How well do first-principles methods describe Ti2Ni (Fd-3m)?

Lattice constant a: lab: 11.278 Å; 11.301 Å; 11.333 Å (f.c.c., Fe3W3C type) | calculated: r2SCAN 11.24 Å; PBEsol 11.14 Å
Formation energy: lab: -80.4 kJ/mol, or -0.27776 eV/atom (formation enthalpy, 298 K) | calculated: optPBE-vdW -0.284 eV/atom; PBEsol -0.295 eV/atom; r²SCAN+rVV10 -0.289 eV/atom; LDA -0.287 eV/atom; HSE06 -0.288 eV/atom; SevenNet-l3i5 (machine-learned potential) -0.322 eV/atom; MACE-MPA-0 (machine-learned potential) -0.285 eV/atom; SevenNet-0 (machine-learned potential) -0.329 eV/atom; PET-OMat-S (machine-learned potential) -0.285 eV/atom; SOGGA11 -0.282 eV/atom; r2SCAN -0.28 eV/atom
Volume: lab: 14.94 Å³/atom (diffraction); 15.11 Å³/atom (diffraction) | calculated: LDA 13.93 Å³/atom; PET-MAD-S 1.6 (machine-learned potential) 14.81 Å³/atom; MEAM (force field) 14.65 Å³/atom; r2SCAN 14.79 Å³/atom; PBEsol 14.41 Å³/atom